Simulation summary

Calculations on neutral In on the As site in ZB InAs (supercell of 32 atoms, under indium-rich conditions) with SevenNet-0+D3(BJ) (machine-learned potential) yield a ΔEf of 0.92 eV.

With PBE+D3(BJ), we obtain for Cu2SeTe [No. 25] a unit-cell edge length a of 3.047 angstrom, a length of lattice vector b of 3.949 angstrom, a c lattice constant of 6.432 angstrom, a mass density of 7.158 g cm⁻³, an average distance from each atom to its closest neighbor of 2.482 angstrom and a mean interlayer distance of 6.432 angstrom.

With PBE+D3(BJ), we obtain for β-MgCl2 [P-3m1] a V/N of 22.1 Å^3/atom. When it is measured, the volume is 22.68 Å³/atom (diffraction).

With DFT-HSE06, we obtain for the (11-20) surface of In2PAs [R3m] (8.6 Å film) a calculated band gap of 1.63 eV.

Calculations on In4Ga4As4BiSb3 [No. 160] with LDA+SOC (remark: doubtful: it includes the strain energy of another functional's geometry) yield an energy of mixing ΔE_mix (reference states: InGaAsBi and InGaAsSb, both in space group R3m) of 2.750 meV per atom.

With DFT-r2SCAN, we obtain for Hf3CoNiSi3 [No. 36] a mean nearest-neighbour (NN) distance of nickel for a coordination number of 4 of 2.317 angstrom.

With DFT-PBEsol, we obtain for a neutral N vacancy (site 2 of 6) in InGa2N3 [P3m1] (36-atom cell, from the pure elements) a ΔEf of 3.48 eV.

With rev-vdW-DF2, we obtain for a sheet of Sc2Ge2S5 an electron affinity of 5.29 eV.

Calculations on O substituting for F in CdF2 [I4/mmm] (under -1.2% of biaxial strain in the (001) plane, 4.17% O) with DFT-PBEsol yield a unit-cell edge length a of 3.761 angstrom, a c lattice constant of 5.447 angstrom, a mean dopant-site bond length (CN = 4) of 2.296 angstrom and a change in average atomic volume of 0.211 %.

Calculations on K2NiF4-type Ba2ZrO4 with vdW-DF-cx (remark: doubtful: it includes the strain energy of another functional's geometry) yield an enthalpy of formation of -3.42 eV/atom.

With AM05, we obtain for the (11-20) surface of MgZnO2 [R3m] (4.8 Å film) an electron affinity of 2.96 eV.

With DFT-r2SCAN, we obtain for a neutral Al vacancy in RhAl2 [P4/mmm] (24-atom cell) a mean radial displacement of the defect's first coordination shell (positive outward) of -0.038 angstrom and a max. displacement of host atoms of 0.119 angstrom.